DFT results

When ScCo2Zn (#63) is calculated with PBEsol+DMFT, the computed band gap is 0.00 eV. We ran LAK on SrTaNO2 (#26) and found that its computed band gap is 1.77 eV. Measurements on SrTaNO2 (tetragonal perovskite, I4/mcm) find a band gap of 2.1 eV (powder, diffuse reflectance). We ran N12 on LaPdAuGe2 (#129) and found that its computed band gap is 0.00 eV. We ran HSE06 hybrid DFT on In3Ga3PAs5 (#146) (remark: doubtful) and found that its computed band gap is 0.55 eV. When a (110)-oriented surface of Sr2CaBN3 (#123) (13.0 Å thick layer) is calculated with SCAN+rVV10, the computed band gap is 1.16 eV. When a (001)-oriented surface of Mn3CoSi (#198) (6.0 Å thick layer) is calculated with PBEsol+DMFT, the computed band gap is 0.00 eV. When a nanosheet of SrTl2O2 (#166) (3-layer) is calculated with HISS, the computed band gap is 2.89 eV. We ran HSE06 hybrid DFT on Mn6Co5Ga (Cmmm) and found that its computed band gap is 0.00 eV.